Calculated properties

At the PBEsol level, MnIn12 (space group Im-3) (at 2 GPa) shows a mean atomic volume of 23 Å³ per atom.
At the PET-MAD-S 1.6+D3(BJ) (machine-learned potential) level, Ag8SF6 (space group R-3) shows a mean atomic volume of 16 Å³ per atom.
According to PBEsol, ordered In0.25Ga0.75As0.75Sb0.25 (space group P3m1) has a mean atomic volume of 26 Å³ per atom.
At the r2SCANh level, NaLi2YP2 (space group P-3m1) shows a mean atomic volume of 17 Å³ per atom.
According to PET-MAD-S 1.6 (machine-learned potential), Nb3Al2Mo4 (space group P-3m1) (uniaxial strain ∥ [1-100]: -3%) has a mean atomic volume of 16 Å³ per atom.
At the PBEsol+U level, hafnium germanate (space group I4_1/amd) shows a mean atomic volume of 12 Å³ per atom. Measurements on HfGeO4 (I41/a) find a volume of 10.34 Å³/atom (diffraction).
According to PBEsol, Fe2ZnGa (space group I4/mmm) has a mean atomic volume of 12 Å³ per atom.
According to PET-OMAD-S (machine-learned potential), LiVSe2 (space group R3m) (+1.5% biaxial strain in the (0001) plane) has a mean atomic volume of 17 Å³ per atom.
At the PBEsol level, W4Cr9 (space group R-3m) (-1.6% biaxial strain in the (0001) plane) shows a mean atomic volume of 12 Å³ per atom.
At the MACE-MPA-0 (machine-learned potential) level, Ga2In4AsSb5 (space group Pmm2) shows a mean atomic volume of 33 Å³ per atom.
According to r²SCAN, In4Al3Sb2As5 (space group R3m) ((10-10) biaxial strain, ε = -2.4%) has a mean atomic volume of 27 Å³ per atom.
According to PET-OMat-S (machine-learned potential), BeFe2Si (space group P4/mmm) has a mean atomic volume of 10 Å³ per atom.
At the LDA level, UFe2Si2 (space group I4/mmm) (+2.25% biaxial strain in the (001) plane) (remark: doubtful) shows a mean atomic volume of 14 Å³ per atom.
According to LDA, Ni2Ag2In5Bi (space group P3m1) (at 0.5 GPa) has a mean atomic volume of 20 Å³ per atom.
At the MACE-MPA-0 (machine-learned potential) level, RbK4AuAs2 (space group R-3m) shows a mean atomic volume of 33 Å³ per atom.
At the PBEsol level, Ca2WSeO8 (space group P2/c) (uniaxial strain ∥ [100]: +0.75%) shows a mean atomic volume of 13 Å³ per atom.
According to PBEsol, Pd2Cu13 (space group P-1) ((001) biaxial strain, ε = +1.5%) has a mean atomic volume of 12 Å³ per atom.
At the r²SCAN level, TiTaNbN3 (space group P3m1) (at 6 GPa) shows a mean atomic volume of 10 Å³ per atom.
At the SevenNet-l3i5 (machine-learned potential) level, Y3Co2In3 (space group P-62m) shows a mean atomic volume of 22 Å³ per atom.
At the r²SCAN level, Fe4Pt6CoNi (space group P4/mmm) (at 2 GPa) shows a mean atomic volume of 14 Å³ per atom.
According to r²SCAN, Cd2Mg5S7 (space group R3m) has a mean atomic volume of 23 Å³ per atom.
According to PBEsol, Pt4NiAg (space group P4/mmm) (ferromagnetically ordered) has a mean atomic volume of 14 Å³ per atom.
At the PBEsol level, ZrTi2Pt3Si3 (space group P3m1) ((0001) biaxial strain, ε = +2%) shows a mean atomic volume of 18 Å³ per atom.
According to r²SCAN, WGaCl6 (space group F-43m) has a mean atomic volume of 28 Å³ per atom.
According to r2SCAN+D3(BJ), Pt5Se6Te4 (space group P-3m1) (+1.5% uniaxial strain along [1-100]) has a mean atomic volume of 22 Å³ per atom.
At the r²SCAN level, VAu2 (space group Cmcm) ((010) biaxial strain, ε = +3.6%) shows a mean atomic volume of 18 Å³ per atom. In the lab, unstrained VAu2 (Cmcm) shows a volume of 15.93 Å³/atom (diffraction).
At the PBEsol level, CoAg (space group R-3m) (at 6 GPa) shows a mean atomic volume of 13 Å³ per atom.
According to PBEsol, Co2Rh3NiAl6 (space group Pm) has a mean atomic volume of 12 Å³ per atom.
According to PET-MAD-S 1.6 (machine-learned potential), ordered AlAs0.8Sb0.2 (space group I-4) has a mean atomic volume of 24 Å³ per atom.
At the r²SCAN level, tetracobalt nitride (space group Pm-3m) ((001) biaxial strain, ε = +2.25%) shows a mean atomic volume of 11 Å³ per atom.
At the PBEsol level, RuCoIr6 (space group P4/mmm) (at 5 GPa) shows a mean atomic volume of 13 Å³ per atom.
At the PET-OMat-S (machine-learned potential) level, YBiTe (space group P4/nmm) shows a mean atomic volume of 30 Å³ per atom.